formula & symmetry & case & functional & result & expt. \\
\hline
full-Heusler TiFe$_{2}$Sn & - & +3.6% shear strain between [001] and [110] & DFT (r2SCAN) & energy relative to the unstrained cell 7.072 meV/atom; shear stress 4.685 GPa & - \\
K2ScInI4Br2 & P-1 & - & SevenNet-l3i5 (machine-learned potential) & bulk modulus 10 GPa & - \\
PtSBr$_{2}$ & P2$_{1}$/m & - & rVV10 & calculated smallest direct gap 1.101 eV & - \\
BaSr$_{3}$Al$_{8}$ & P3m1 & on the lattice of BaCa3Al8 & SCAN & density of states within about 0.4 eV of the Fermi level 0.450 states/eV per atom & - \\
YAu$_{2}$Si$_{2}$ & I4/mmm & on the lattice of YFe2Si2 & HSEsol & calculated band gap 0.00 eV & - \\
Ag2CdGeS2TeSe & P1 & - & PET-MAD-S 1.6 (machine-learned potential) & bulk modulus 45 GPa & - \\
LaRuSi & P4/nmm & - & HISS & volume 21.6 Å³ per atom & volume 20.92 Å³/atom (diffraction) \\
Al4AsSb3 & P3m1 & -1.5% uniaxial strain along [0001] & PET-OMat-S (machine-learned potential) & energy relative to the unstrained cell 1.893 meV/atom; uniaxial stress, positive in tension -1.449 GPa & - \\